Computed values

HgBeF4 [Fddd]; r²SCAN+rVV10; average volume per atom: 12 Å3/atom
rhombohedral aluminum carbide; r²SCAN; average volume per atom: 11 Å3/atom [observed: volume 11.42 Å³/atom (diffraction)]
Rb2K2Au9 [R-3m]; r²SCAN; average volume per atom: 26 Å3/atom
Pb3FeAs8O24 [C2/m]; r²SCAN+U+rVV10; average volume per atom: 12 Å3/atom
trirutile-type manganese antimonate; r²SCANh; average volume per atom: 12 Å3/atom [observed: MnSb2O6 (P321): volume 11.75 Å³/atom (diffraction)]
α-osmium tetraphosphide; r²SCAN; average volume per atom: 16 Å3/atom
Li$_{2}$HfTeO$_{6}$ [R3]; r²SCAN+rVV10; average volume per atom: 11 Å3/atom
Nd4Ni4O11 [P-1]; r²SCAN+U; average volume per atom: 12 Å3/atom
TbLu3C2F2 [R3m]; r²SCAN; average volume per atom: 17 Å3/atom
LaCl2F [C2/c]; r²SCAN; average volume per atom: 24 Å3/atom
NbRuAs [F-43m]; PBEsol; average volume per atom: 17 Å3/atom
FePO$_{4}$ (iron phosphate) [P6$_{3}$]; r²SCAN+U; average volume per atom: 18 Å3/atom [observed: FePO4 (P3121): volume 13.62 Å³/atom (173 K, diffraction)]
K3RhO3 [P-1]; r²SCAN; average volume per atom: 18 Å3/atom
B₆CeFe₂ [Immm]; PBE; average volume per atom: 9 Å3/atom
La$_{2}$SeI$_{4}$ [C2/m]; r²SCAN+rVV10; average volume per atom: 35 Å3/atom
beta-gallium oxyhydroxide [Pmn2$_{1}$]; r²SCAN+D4; average volume per atom: 8 Å3/atom [observed: GaO(OH) (Pnma): volume 8.19 Å³/atom (diffraction)]
Li$_{2}$ReI$_{6}$ [P-62m]; r²SCAN+rVV10; average volume per atom: 33 Å3/atom
Cs$_{2}$ZnGeO$_{4}$ [Pc], spin polarisation off; r²SCAN+U; average volume per atom: 18 Å3/atom
Si2O3Cl2 [P321]; vdW-DF-cx; average volume per atom: 24 Å3/atom [observed: Si2O3Cl2 (R-3): volume 20.34 Å³/atom (291 K, diffraction)]
Np$_{2}$AsTe [P4/mmm]; PBE; average volume per atom: 28 Å3/atom
Mg$_{3}$Ni$_{4}$O$_{8}$ [R-3m]; r²SCAN; average volume per atom: 10 Å3/atom
Cs$_{3}$Rb$_{3}$Au$_{2}$Te$_{2}$ [R3]; PBE; average volume per atom: 60 Å3/atom
Cs$_{2}$MgMnF$_{6}$ [P4/mmm]; r²SCAN+U; average volume per atom: 15 Å3/atom
Au$_{4}$Al [I4/m]; PBE; average volume per atom: 17 Å3/atom [observed: Au4Al (P213): volume 16.59 Å³/atom (diffraction)]